| formula | symmetry | case | method | remark | result | observed |
|---|---|---|---|---|---|---|
| TiNbRuAl | #216 | external pressure of 5 GPa | DFT (PBE) | - | atomic volume 15.5 Å^3/atom | - |
| B2 CoSi | - | - | DFT (PBEsol) | without LO-TO splitting | highest phonon wavenumber at q = 0 (without LO–TO splitting) 283 cm^-1 | CoSi (P213): highest zone-centre phonon = 420 cm⁻¹ (single crystal, infrared reflectivity) |
| InCuO | #67 | - | DFT (PBE) | doubtful: it relaxed to a cell whose proportions differ from the given one's by over 8% | atomic volume 19.1 Å^3/atom | - |
| LaCuGa2 | #65 | external pressure of 9 GPa | r2SCAN meta-GGA | - | mean density of states in a window of roughly ±0.2 eV centred on EF 0.657 states/eV per atom | - |
| ScCu2GaO4 | #164 | +3% isotropic strain within the (0001) plane | GW (G0W0@PBE) | - | calculated band gap 1.74 eV | - |
| Pt3S2Se4 | #164 | uniaxial strain ∥ [11-20]: +1.5% | PBE+D3(BJ) | - | a-axis lattice constant 3.707 angstrom; lattice parameter c 14.23 angstrom; ρ_calc 9.375 g/cm3; average nearest-neighbor distance ⟨dNN⟩ 2.472 angstrom; shortest Pt nearest-neighbour distance 2.432 angstrom; longest center-to-vertex distance in the Pt coordination polyhedron 2.520 angstrom | - |
| YLuO3 | #156 | - | DFT (PBE) | - | electron effective mass m* 0.46 m0 | - |
| GaAlN2 | #8 | -1.2% isotropic strain within the (100) plane | GLLB-SC | - | directional harmonic mean hole mass ⟨1/mh*⟩⁻¹ 0.668 m0 | - |
| GaScN2 | #156 | - | MACE-MPA-0 (machine-learned potential) | - | atomic volume 13.1 Å^3/atom | - |
| trirutile-type Al2TeO6 | - | - | MACE-MPA-0 (machine-learned potential) | - | incompressibility 205 GPa | - |
| YInAl2O6 | #8 | - | DFT (PBEsol) | - | electron effective mass m* 0.35 m0 | - |
| γ-Si3N4 | #227 | - | revPBE+D3(BJ) | doubtful: it includes the strain energy of another functional's geometry | formation energy -1.14 eV atom⁻¹ | formation enthalpy = -776 kJ/mol (powder, oxide melt drop solution calorimetry) |
| Mo3ZnN | #221 | - | WC | - | mean density of states in a window of roughly ±0.2 eV centred on EF 0.683 states/eV per atom | - |
| Ga3PAsSb | #44 | -0.5% isotropic strain within the (001) plane | DFT (PBEsol) | - | a-axis lattice constant 4.036 angstrom; lattice parameter b 4.038 angstrom; lattice parameter c 17.28 angstrom; ρ_calc 5.152 g/cm3; average nearest-neighbor distance ⟨dNN⟩ 2.450 angstrom; shortest Ga nearest-neighbour distance 2.401 angstrom | - |
| LiBaP | #189 | - | DFT (PBEsol) | - | incompressibility 40 GPa | - |
| CoAg2Cu | #187 | +0.5% isotropic strain within the (0001) plane | DFT (PBE) | doubtful | mean density of states in a window of roughly ±0.2 eV centred on EF 0.700 states/eV per atom | - |